When RuGeS [No. 31] is calculated with PET-OMat-S (machine-learned potential), the volume per atom is 16.2 Å3/atom.
When Pb2HfTiO6 [No. 38] is calculated with PBE, the volume per atom is 13.9 Å3/atom.
When SnCuS2 [No. 99] is calculated with rev-vdW-DF2, the volume per atom is 20.0 Å3/atom.
When rock-salt PbTe [No. 225] is calculated with MACE-MPA-0 (machine-learned potential), the volume per atom is 35.4 Å3/atom. Measurements on it find a volume of 33.36 Å³/atom (120 K, diffraction).